r2SCAN predicts that UPd2Si2 (I4/mmm) has a V/N of 17.2 Å^3/atom. Measurements on it find a volume of 17.67 Å³/atom (diffraction).
HSE06 gives tetragonal titanium tantalum vanadium nitride Ti₂TaVN₂ (P4mm) (remark: doubtful: it includes the strain energy of another functional's geometry) a formation energy from the elements of -1.26 eV/atom.
r2SCAN predicts that trigonal magnesium rhodium fluoride MgRhF₆ (P3) has a magnetic moment of 0.12 μ_B/atom.
PET-MAD-S 1.6 (machine-learned potential) predicts that Sc6As4SeS (C2) has a V/N of 20.0 Å^3/atom.
optB86b-vdW predicts that LaCuO3 (R-3c) (+1% biaxial strain in the (0001) plane) has a density of states within about 0.2 eV of the Fermi energy of 0.279 states/eV per atom.
SOGGA predicts that trigonal Mg₄Zn₂S₃Te₃ (P3m1) (pressurized to 3 GPa) has a V/N of 24.5 Å^3/atom.
r2SCAN gives BaPbMo2O8 (I-4) a V/N of 15.8 Å^3/atom.
LAK predicts that Hf2ZrN2 (R3m) has a density of states within about 0.2 eV of the Fermi energy of 0.264 states/eV per atom.
rev-vdW-DF2 gives HBr3 (P21/m) a d_avg (Br site to first-shell neighbours) of 2.055 angstrom.
HSE06 gives tetragonal Mn-Pt-Pd-Ni compound Mn₂PtPdNi₂ (P4/mmm) a V/N of 14.0 Å^3/atom.
PBEsol gives tetragonal Fe-Cu-In compound FeCu₁₂In₃ (P4/mmm) (uniaxial strain ∥ [100]: +3%) a density of states within about 0.4 eV of the Fermi energy of 0.440 states/eV per atom, a degree of spin polarisation around EF of -33.07 %, a maximum local spin moment of 2.620 μ_B and an axial stress under uniaxial loading (tensile positive) of 1.335 GPa.
rVV10 gives orthorhombic carbon dioxide (Cmce) (pressurized to 2 GPa) an average electron effective mass of 0.74 m_e.
PBEsol gives monoclinic Y-Co-Ga compound Y₄Co₄Ga (C2/m) a formation energy from the elements of -0.32 eV/atom.
r2SCAN predicts that tetragonal Ni-Cu-Sn compound NiCuSn (I4mm) (pressurized to 8 GPa) has a density of states within about 0.2 eV of the Fermi energy of 0.361 states/eV per atom and a mean Fermi speed of 7.541 10⁵ m/s.
PET-OMat-S (machine-learned potential) predicts that rhombohedral GaB₄P₅ (R3m) has a minimum optical phonon frequency ω_min at the Γ point (imaginary modes negative) of 91.54 cm^-1.
GW (G₀W₀@r2SCAN) gives post-perovskite gallia a computed electronic band gap of 3.40 eV. When Ga2O3 (C2/m) is measured, the band gap is 4.85 eV (300 K).
MACE-MPA-0 (machine-learned potential) gives Chevrel-phase NpMo₆Se₈ ((0001) in-plane biaxial strain of +1%) an energy difference ΔE with respect to the unstrained lattice of 1.337 meV/atom and a mean in-plane stress (negative in compression) of 1.003 GPa.
r2SCANh gives tetragonal Ca₂TiGeO₆ (I4/m) a computed minimum direct energy gap of 4.381 eV and a median of the energy distribution of optical transitions of 9.234 eV.
rSCAN gives monoclinic vanadium tin oxide V₃SnO₈ (P2) ((100) in-plane biaxial strain of +2.25%) a magnetic moment of 0.25 μ_B/atom.
HSE06 gives trigonal Ge₂SnS₂Te (P3m1) a computed minimum direct energy gap of 0.805 eV.
LDA predicts that tetragonal strontium calcium tin oxide SrCaSn₂O₆ (P4/mmm) (remark: doubtful: it includes the strain energy of another functional's geometry) has a formation energy from the elements of -2.49 eV/atom.
PBEsol predicts that Mn6N (P-31m) has a lattice parameter along the a axis of 4.403 angstrom, a unit-cell edge length c of 4.052 angstrom, a calculated density of 8.388 g/cc and a mean NN distance of 1.849 angstrom.
r2SCAN predicts that orthorhombic nickel palladium silicide NiPdSi₂ (Pmc2₁) (remark: doubtful: the average over energy may be far from the value at the Fermi level itself, and can even change the other way) has a density of states within about 0.2 eV of the Fermi energy of 0.235 states/eV per atom.
LDA gives hexagonal platinum nickel silicide PtNi₃Si₂ (P6̄m2) (pressurized to 3 GPa) a computed electronic band gap of 0.00 eV.
PBEsol gives Mg4NiO5 (C2/m) (spins up-up-down) a magnetic moment of 0.07 μ_B/atom.
HLE17 gives tetragonal Mn-Pd compound MnPd₈ (I4/mmm) a magnetic moment of 0.71 μ_B/atom.
HSE12s gives orthorhombic Ta-Ag compound Ta₃Ag (Cmmm) (pressurized to 8 GPa) a computed electronic band gap of 0.00 eV.
PBEsol gives monoclinic Nb₄Mo₂Si₃Ge (Cm) a formation energy from the elements of -0.55 eV/atom.
EAM (force field) predicts that tetragonal Cu-Pt-Pd-Au compound CuPtPd₄Au₂ (I4/mmm) has a V/N of 14.9 Å^3/atom.
HSE06+D3(BJ) gives triclinic C₂₆H₂₆S₂ (P1̄) (pressurized to 3 GPa) (remark: doubtful: the cell isn't fully relaxed) an average electron effective mass of 2.22 m_e.
r2SCAN predicts that orthorhombic Cd₂ZnSSe₂ (Cmc2₁) has a V/N of 25.4 Å^3/atom.
PBEsol+SOC predicts that tetragonal V-Pd-In compound VPd₆In (P4/mmm) (pressurized to 10 GPa) has a magnetic moment of 0.03 μ_B/atom.